DFT results

4H-silicon carbide (ε<sub>biax</sub> = +1.6% in the (11-20) plane) was studied in PBE+rVV10L, where its hole conductivity effective mass (directional harmonic mean) equals 0.660 m_0. In experiments on unstrained SiC (4H, P63mc), the hole mass is 1 m_e (300 K).
BaSc<sub>2</sub>ZrO<sub>6</sub> in P4/mmm was studied in r2SCAN (remark: doubtful), where its hole conductivity effective mass (directional harmonic mean) equals 1.013 m_0.
Within r2SCAN, SrCd<sub>2</sub>PAs in P4mm (remark: doubtful) is found to have a hole conductivity effective mass (directional harmonic mean) of 0.466 m_0.
Pb<sub>3</sub>WO<sub>5</sub>BrCl in Cmcm was studied in r2SCAN, where its hole conductivity effective mass (directional harmonic mean) equals 0.834 m_0.
PbHgS2 in P-4m2 was studied in r2SCAN (remark: doubtful), where its hole conductivity effective mass (directional harmonic mean) equals 0.999 m_0.
Within PBEsol, a nanosheet of ScBiSb<sub>2</sub>S<sub>6</sub> is found to have a hole conductivity effective mass (directional harmonic mean) of 0.815 m_0.
3R-MoS2 in R3m (+1% biaxial strain in the (0001) plane, other dimensions held) was studied in PBEsol, where its hole conductivity effective mass (directional harmonic mean) equals 0.624 m_0. Experimentally, unstrained MoS2 (2H, P63/mmc) has a hole mass of 0.8 m_e (in the basal plane, 20 K, ARPES).
Within PW91, InAlO<sub>3</sub> in Cm (-2.25% strain along [001], no Poisson relaxation) (remark: doubtful) is found to have a hole conductivity effective mass (directional harmonic mean) of 5.438 m_0.